DFT results

Task: estimate the r2SCAN+D4 result for Sc2HfO4I2 [P-3m1].
Answer: magnetic moment 0.00 μB per atom

Q: What does r2SCAN meta-GGA give for the Pt-Au-Ga compound Pt2AuGa [P4/nmm, #129]?
A: The formation energy is -0.38 eV per atom.

Q: What does DFT (PBE) give for BaAg2Ge2 (barium silver germanide) [I4/mmm, #139]?
A: The volume is 23.5 Å³ per atom.
Experimentally, it has a volume of 22.42 Å³/atom (diffraction).

Q: What does DFT (PBE) give for the (0001) surface of BaPt2 [P6/mmm]?
A: The surface energy is 0.85 J/m².

Q: What does r2SCAN+rVV10 give for the (11-20) surface of Pb3Mg4TiO12 [R3]?
A: The semilocal ionisation energy is 7.58 eV and the semilocal electron affinity is 5.71 eV.

Task: estimate the r2SCAN meta-GGA result for Ni2ZnGe2 (nickel zinc germanide) [P-3m1, #164].
Answer: calculated band gap 0.00 eV

Q: What does PET-OMat, on slabs that it relaxed and DFT didn't give for 2H-CuO2Y?
A: The mean surface energy of the equilibrium shape, from slabs that a learned potential alone relaxed is 0.89 J/m², the share of the equilibrium shape on its main form of face, from slabs that a learned potential alone relaxed is 53 %, the flatness of the equilibrium shape, from slabs that a learned potential alone relaxed is 1, the elongation of the equilibrium shape, from slabs that a learned potential alone relaxed is 1.85 and the sphericity of the equilibrium shape, from slabs that a learned potential alone relaxed is 0.89.

Task: estimate the r2SCAN meta-GGA result for the (210) surface plane of AsO5Ta [Pnma, #62].
Answer: surface energy 1.06 J/m²

Task: estimate the VASP (PBEsol) result for ZnTe grown in a hydrogen ambient (10^−1 bar, 1000 °C, anion share 0.3) with As at a doping level of 10^16 cm⁻³ and given a post-growth anneal at 500 °C.
Answer: log10 of the holes per cm³ 18.59, acceptor level 0.0447 eV, log10 of the solubility per cm³ 20.43 and supersaturation -1.58 eV

Q: What does r2SCAN meta-GGA give for VFeSb [F-43m]?
A: The energy of the cheapest swap of two unlike atoms is 2.07 eV.

Task: estimate the r2SCAN meta-GGA result for the (01-12) surface of Pd2ZrAl [R-3m].
Answer: surface energy 1.85 J/m²

Q: What does HSE06 hybrid DFT give for Al3P2S2Tl [P3m1, #156]?
A: The calculated least direct gap is 1.17 eV.

Q: What does r2SCAN+rVV10 give for AuAl5S8 (gold aluminum sulfide) [F-43m, #216]?
A: The magnetic moment is 0.00 μB per atom.

Q: What does VASP (PBEsol) give for ZnTe doped to 10^18.3 cm⁻³ with arsenic and grown at 700 °C with the anion chemical potential a fraction 0 of the way from the anion-poor to the anion-rich limit (remark: in holes, at the solubility limit)?
A: The log10 of the doping limit per cm³ is 20.19.

Q: What does RPBE give for Pd/Rh/Ir(111) under −0.9% strain?
A: The d-band centre is -2.14 eV, the lowest exchange energy with the second layer is 0.66 eV and the height of OH above the scaling line is 0.15 eV.

Task: estimate the r2SCAN meta-GGA result for Mg2Ni3Si Laves phase.
Answer: magnetic moment 0.00 μB per atom

Task: estimate the PBEsol energies in the five-frequency model result for Hf dissolved in Rh at 770°C under +0.2 GPa (remark: positive pressure is hydrostatic tension).
Answer: activation energy of the solute's diffusion 3.85 eV

Task: estimate the VASP (PBEsol with hybrid band edges) result for a GaAs–GaP alloy (50% GaP) with Be and Te doping concentrations of 10^19.9 and 10^19.5 cm⁻³, respectively, grown at 1000 °C with anion share 0.65.
Answer: log10 of the holes per cm³ 19.65, log10 of the solubility per cm³ 20.10 and supersaturation -0.101 eV

Q: What does DFT (PBE) give for the Th-Au-Sn compound ThAu2Sn [Fm-3m, #225]?
A: The formation energy is -0.65 eV per atom.

Task: estimate the r2SCAN meta-GGA result for the H_i defect in Cu2GeScSi [P4/nmm, #129].
Answer: binding energy of one added H atom -0.94 eV, volume that one added H atom takes up 2.6 Å³ and change of the cell's net moment with one H atom added 0.00 μB

Q: What does r2SCAN+rVV10 give for strontium iodate (Sr(IO3)2) [Aea2, #41]?
A: The calculated least direct gap is 4.05 eV.

Task: estimate the r2SCAN meta-GGA result for the Ba-Mg-Pb compound BaMg2Pb2 [I4/mmm, #139].
Answer: formation energy -0.50 eV per atom

Task: estimate the DFT code (PBEsol) result for C: diamond with 1 C and 3 H added, in charge state +1, structure 3a9d4b.
Answer: energy from the start -1.57 eV

Q: What does DFT (PBE) give for BaAl2Ge2 (barium aluminum germanide) [I4/mmm, #139]?
A: The volume is 23.8 Å³ per atom.
In experiments on it, the volume is 23.56 Å³/atom (diffraction).